Computed values

1. otavite (CCdO₃) in R3̄c, No. 167: PBEsol volume per atom 11.5 Å³ per atom; vs lab value: volume 11.39 Å³/atom (diffraction)
2. 3R-AgCrO₂: PET-OMat-S (machine-learned potential) (remark: not the ground state) volume per atom 12.6 Å³ per atom; vs lab value: volume 11.90 Å³/atom (diffraction)
3. orthorhombic Pb₂SSe₂Sn₂Te in Pmmm, No. 47: PET-OMat-S (machine-learned potential) volume per atom 29.6 Å³ per atom
4. monoclinic Al₄Bi₃Ni₈Sb in Cm, No. 8: PET-OMat-S (machine-learned potential) volume per atom 15.6 Å³ per atom
5. Hf2ZrS6 in P-31m: PBE+D3(BJ) volume per atom 21.6 Å³ per atom
6. monoclinic Co₆Ru in C2/m, No. 12: PET-OMat-S (machine-learned potential) volume per atom 11.3 Å³ per atom
7. cubic AgAl₃ in Pm3̄m, No. 221: PBE volume per atom 17.0 Å³ per atom
8. orthorhombic LaPdPt₄ in Cmmm, No. 65: PET-OMat-S (machine-learned potential) volume per atom 18.9 Å³ per atom
9. Zr2SnPtS8 in C2/m: PBE+D3(BJ) volume per atom 21.1 Å³ per atom
10. trigonal Co₃Ni₂Ru in P3m1, No. 156: PET-OMat-S (machine-learned potential) volume per atom 11.5 Å³ per atom
11. monoclinic Al₂As₈Ga₅In in Cm, No. 8: LDA volume per atom 22.9 Å³ per atom
12. triclinic Se₅Te₇ in P1, No. 1: PET-OMat-S+D3(BJ) (machine-learned potential) volume per atom 29.1 Å³ per atom
13. rutile O₂Ti: PBEsol volume per atom 10.3 Å³ per atom; vs lab value: volume 10.40 Å³/atom (diffraction)
14. cubic SSe₃Zn₄ in Pm3̄m, No. 221: r2SCAN+rVV10 volume per atom 17.9 Å³ per atom
15. cubic CuS₂ in Pa3̄, No. 205: PET-OMat-S (machine-learned potential) volume per atom 16.4 Å³ per atom; vs lab value: volume 16.17 Å³/atom (diffraction)
16. rhombohedral AsBi₂Ga₂In₂Sb in R3m, No. 160: PET-OMAD-S (machine-learned potential) volume per atom 31.5 Å³ per atom
17. orthorhombic O₃TiZn in Pna2₁, No. 33: MACE-MPA-0 (machine-learned potential) volume per atom 10.4 Å³ per atom
18. trigonal C₆GePb₃Si₂ in P31m, No. 157: r2SCAN volume per atom 14.4 Å³ per atom
19. orthorhombic Al₄Co₆TaTi in Pmm2, No. 25: MACE-MPA-0 (machine-learned potential) volume per atom 12.4 Å³ per atom
20. cubic OS₃Yb₄ in Pm3̄m, No. 221: revTPSS volume per atom 20.2 Å³ per atom
21. orthorhombic CdGeS₄Zn in Imma, No. 74: r2SCAN volume per atom 20.3 Å³ per atom
22. Th2Ga in I4/mcm: PBEsol volume per atom 26.5 Å³ per atom; vs lab value: volume 27.75 Å³/atom (diffraction)
23. tetragonal N₅Sc₄Y in I4/m, No. 87: PBEsol volume per atom 11.8 Å³ per atom
24. tetragonal CrO₄Ta in I4₁md, No. 109: CHGNet 0.3.0 (machine-learned potential) volume per atom 11.3 Å³ per atom